formula  space group  system  functional  volume [Å3/atom]  lab value
Fe3Co2  Fmmm, #69  -  PBEsol  11  -
Al3AsSb2  I-4m2  -  r²SCAN  27  -
LaRbO2  R-3m, #166  pressure: 10 GPa  AM05  20  LaRbO2 (R-3m) at ambient pressure: volume = 19.82 Å³/atom (diffraction)
rock-salt TiC  -  uniaxial strain ∥ [001]: +2%  PBE  10  unstrained TiC (Fm-3m): volume = 10.13 Å³/atom (diffraction)